Calculated properties

## trigonal Sr3Ta2HfO9 [P-3m1]
TM results
average DOS within approximately ±0.4 eV of the Fermi level: 0.215 states/eV per atom

## In3S4 [Fd-3m], +0.5% uniaxial strain along [001]
r²SCAN results
volume: 24.1 Å^3/atom
experimental value: unstrained In3S4 (Fd-3m): volume = 22.02 Å³/atom (diffraction)

## tetragonal Pd2AgSn [P4/mmm]
r²SCAN results
remark: doubtful: it relaxed to a cell whose proportions differ from the given one's by over 8%
lowest ω_opt(Γ) (< 0 if imaginary): 61.40 1/cm

## orthorhombic Ni3Ag3Ga2 [Pmmm]
MACE-MPA-0 (machine-learned potential) results
lowest ω_opt(Γ) (< 0 if imaginary): 50.34 1/cm

## orthorhombic Mg5Ir6Al [Immm]
N12 results
computed band gap: 0.00 eV

## cubic Sr3SnS [Pm-3m]
AM05 results
longitudinal wave speed cL in a polycrystal: 4.078 km/s
transverse acoustic velocity vT in polycrystalline form: 2.462 km/s
θD from the mean sound velocity: 247.2 K

## orthorhombic Mn3Ni5 [Cmmm], [010] axis strained uniaxially by -1%
r²SCAN results
computed band gap: 0.00 eV

## CaZnAs [C2/m]
HISS results
volume: 22.9 Å^3/atom

## K2CuC2O6 [Fdd2], at 9 GPa
HLE16 results
magnetic moment per atom: 0.09 μ_B/atom

## KSeO4 [P-1]
r²SCAN results
remark: without LO-TO splitting
top zone-centre optical mode: 954 1/cm

## monoclinic Pt5Cu7 [Cm], +3% isotropic strain within the (001) plane
TM results
average DOS within approximately ±0.4 eV of the Fermi level: 0.652 states/eV per atom

## Mo3Sb [Pm-3n], +1% biaxial strain in the (001) plane
AM05 results
average DOS within approximately ±0.2 eV of the Fermi level: 0.711 states/eV per atom

## F [C2/m]
rVV10 results
remark: doubtful
directionally averaged hole effective mass (harmonic mean): 2.943 mₑ

## Hf5Zr3N8 [P2/m], -2.25% biaxial strain in the (001) plane
r²SCAN results
lattice constant a: 5.448 Å
lattice constant b: 3.133 Å
lattice parameter c: 10.84 Å
theoretical density: 11.64 g/cm^3
average distance from each atom to its closest neighbor: 2.229 Å
minimum first-shell coordination distance d_min of Hf: 2.211 Å

## rhombohedral Pd3Cu2 [R-3m]
MACE-MPA-0 (machine-learned potential) results
incompressibility: 143 GPa

## tetragonal Ti2InSi [P4/mmm]
PBEsol+DMFT results
largest lasting magnetic moment of any d shell in the paramagnetic regime: 0.145 Bohr magnetons
max. instantaneous d moment: 1.629 Bohr magnetons
QP mass enhancement: 1.201